Computed values

Q: What does PET-MAD-S 1.6 (machine-learned potential) give for Sc2S in P-3m1 ([1-100] axis strained by +3.6%, remaining dimensions unchanged) (remark: without LO-TO splitting)?
A: The highest optical phonon frequency at Γ is 319 cm-1.

Task: estimate the PET-MAD-S 1.6+D3(BJ) (machine-learned potential) result for In2AlGaS2Se2 in Pm.
Answer: shear modulus (VRH average) 17.72 GPa, aggregate Young's modulus Y (VRH) 45.27 GPa, ω_max(Γ) of the simulation cell 390.2 cm-1, mixing energy relative to InGaSSe and InAlSSe in the Pm structure 6.782 meV/atom and Poisson's ratio (Hill) 0.277

Q: What does r²SCAN give for CsGaSe2 in C2/c (at 0.5 GPa)?
A: The cell volume per atom is 34 Å3/atom.

Q: What does r²SCAN give for Rb4CdP2 in R-3m?
A: The min. optical phonon freq. at Γ (imag. as negative) is 37.87 cm-1.

Q: What does vdW-DF-cx give for LiLuZn in P-62m?
A: The average DOS within approximately ±0.4 eV of the Fermi level is 0.818 states/eV per atom.

Q: What does r²SCAN give for Pb3Ge2Se2Te3 in R3m?
A: The computed smallest valence-to-conduction band gap at the same k-point is 0.951 eV.

Q: What does HSE give for ZnNi2Ga in Fm-3m?
A: The cell volume per atom is 12 Å3/atom.

Q: What does GGA-PBEsol give for Ti2VSi3 in Amm2 ((100) plane strained biaxially by -0.8%)?
A: The average DOS within approximately ±0.2 eV of the Fermi level is 0.623 states/eV per atom, the strain energy per atom is 0.968 meV/atom and the average in-plane stress (tensile positive) is -1.631 GPa.

Task: estimate the r²SCAN result for MgCd3ZnTe5 in R3m (remark: without LO-TO splitting).
Answer: highest optical phonon frequency at Γ 269 cm-1

Task: estimate the r²SCAN result for TaMo2Si6 in C222.
Answer: dimensionless electron–phonon coupling λ_el-ph 0.301 and average distance an electron travels between collisions at 300 K 6.453 nm

Task: estimate the optB88-vdW result for RbNbCl6 in R-3 (at 8 GPa).
Answer: cell volume per atom 22 Å3/atom

Q: What does QSGW give for AlAsO4 in F-43m?
A: The computed E_g is 9.6 eV.

Q: What does PET-OMat-S (machine-learned potential) give for Cu4SnPbTe6 in Cm?
A: The shear modulus (VRH average) is 13.92 GPa, the aggregate Young's modulus Y (VRH) is 37.79 GPa, the ω_max(Γ) of the simulation cell is 173.3 cm-1, the mixing energy relative to Cu2SnTe3 and Cu2PbTe3 in the Imm2 structure is -0.301 meV/atom, the Poisson's ratio (Hill) is 0.357 and the polycrystalline longitudinal sound velocity is 3.170 km/s.

In experiments on MoSe2 (bilayer, P63/mmc), the highest zone-centre phonon is 354 cm⁻¹ (few layers, 2 layers, 4 K, near-resonant Raman).
Q: What does rev-vdW-DF2 give for 3R-MoSe2 in R3m (-0.8% uniaxial strain along [0001]) (remark: without LO-TO splitting)?
A: The highest optical phonon frequency at Γ is 341 cm-1.

Task: estimate the GGA-PBEsol result for Fe8Co2SnSi in I4/mmm.
Answer: magnetic moment 1.6 μB/atom

Task: estimate the r²SCAN result for BaPdGe2 in R-3m.
Answer: room-temperature resistivity 38 μΩ-cm

Task: estimate the rVV10 result for In3GaSe4 in R3m ((0001) biaxial strain, ε_∥ = +3%, ε_⊥ = 0).
Answer: strain energy per atom 13.15 meV/atom and average in-plane stress (tensile positive) 2.238 GPa

Q: What does GGA-PBEsol give for WRu2Ag in Cmcm?
A: The enthalpy of formation is 0.3 eV/atom.

Task: estimate the GGA-PBEsol result for Mo5Al in Cmmm.
Answer: average DOS within approximately ±0.2 eV of the Fermi level 0.940 states/eV per atom, shear modulus (VRH average) 84.68 GPa, aggregate Young's modulus Y (VRH) 227.7 GPa, direction-averaged Drude plasma frequency 5.127 eV, directionally averaged resistivity–mean free path product 7.942 10⁻¹⁶ Ω m² and Poisson's ratio (Hill) 0.344

Task: estimate the r²SCAN result for BePb3S4 in I-42m.
Answer: m_e* 0.87 m_0

Experimentally, Ba2OTe (P4/nmm) has a volume of 31.49 Å³/atom (200 K, diffraction).
Q: What does r2SCAN-L give for Ba2OTe in P4/nmm?
A: The cell volume per atom is 32 Å3/atom.

Task: estimate the HSE result for Pb2SnSSe2 in Fmm2.
Answer: computed E_g 0.3 eV

Task: estimate the SevenNet-0 (machine-learned potential) result for TiTa5C3 in R3.
Answer: enthalpy of formation -0.7 eV/atom

Task: estimate the GGA-PBEsol result for PtCuAsS2 in Cmc21.
Answer: average DOS within approximately ±0.4 eV of the Fermi level 0.209 states/eV per atom and ω_max(Γ) of the simulation cell 369.8 cm-1